Mg5ZnS6 (C2/m), -2% uniaxial strain along [100] / r2SCAN meta-GGA (remark: doubtful) / hole effective mass (harmonic mean over directions) 0.576 m₀
15R-zinc sulfide (R3m) / SevenNet-0 (machine-learned potential) / relative total energy (P63mc phase taken as zero) -0.57 meV/atom
Ta2ZnSn (Pmmm) / PET-OMAD-S (machine-learned potential) / V/N 17.4 A^3/atom
Na3LiMnO3 (Cc) / PBE+U / length of lattice vector a 10.91 Å / b lattice parameter 5.765 Å / lattice parameter c 8.328 Å / cell angle beta (conventional cell) 111.8 °
WZrS4, freestanding sheet, +1% in-plane uniaxial strain perpendicular to the shortest lattice vector / DFT (PBEsol) / electronic DOS in a window of about ±0.2 eV centered on the Fermi energy 0.566 states/eV per atom
InGaPSb (R3m), at 3 GPa / DFT (PBEsol) / V/N 25.7 A^3/atom
HfSi3C4 (P-4m2) / DFT (PBE) / effective mass of electrons 0.38 m₀
WMoN2 (P3m1), +2% biaxial strain in the (10-10) plane / revPBE / V/N 12.2 A^3/atom
TaPbPCl, sheet / DFT (PBEsol) / electronic DOS in a window of about ±0.2 eV centered on the Fermi energy 0.318 states/eV per atom
spinel ZnIn2O4 (Fd-3m), -0.5% biaxial strain in the (001) plane / MACE-MPA-0 (machine-learned potential) / V/N 13.2 A^3/atom
CsCl-type potassium chloride / GW (G₀W₀@PBE) / computed energy gap 7.84 eV; vs measured: KCl (NaCl structure, Fm-3m): band gap = 8.5 eV (approximate value)
Hg2PCl (P3m1) / PBE+D4 (remark: doubtful) / average electron speed at the Fermi level 3.664 10⁵ m/s
LaBiSc2O6 (P4/mmm) / DFT (PBE) / effective mass of electrons 0.86 m₀
LuCuSn (P63mc), -0.8% biaxial strain in the (10-10) plane / PET-OMAD-S (machine-learned potential) / V/N 19.8 A^3/atom
Ga4PAs2Sb (Pmm2) / DFT (PBEsol) / lowest Γ-point phonon frequency excluding acoustic modes (imaginary reported as negative) 55.34 cm-1
KYTi2O6 (Amm2) / LAK / hole effective mass (harmonic mean over directions) 1.342 m₀
Ge3Si (Cm) / DFT (PBE) (remark: doubtful: it includes the strain energy of another functional's geometry) / heat of formation 0.03 eV/atom
In2Al3SbAs4 (Cm) / r2SCAN meta-GGA / average distance from the Sb site to its 4 nearest neighbors 2.735 Å
o-phosphorus pentoxide / SevenNet-l3i5+D3(BJ) (machine-learned potential) / V/N 12.6 A^3/atom; vs measured: volume = 12.45 Å³/atom (diffraction)
GeSi3O8 (P2/m) / HSE06@PBE / computed minimum vertical band gap 5.901 eV
Si2P2O (Cmc2_1), -2% equibiaxial strain in (001) / DFT (PBE) / hole effective mass (harmonic mean over directions) 0.707 m₀ / E_strain 6.264 meV/atom / direction-averaged in-plane stress σip (positive for tension) -2.675 GPa
Hf3TiN4 (Pm-3m), under uniaxial strain of +2.4% in the [111] direction / CHGNet 0.3.0 (machine-learned potential) / V/N 11.3 A^3/atom
Cd3S2Se (P3m1), -1.5% equibiaxial strain in (0001) / PET-OMAD-S (machine-learned potential) / V/N 25.4 A^3/atom
SnCSi6 (P-42m), -1.5% biaxial strain in the (001) plane / HSEsol / computed energy gap 0.37 eV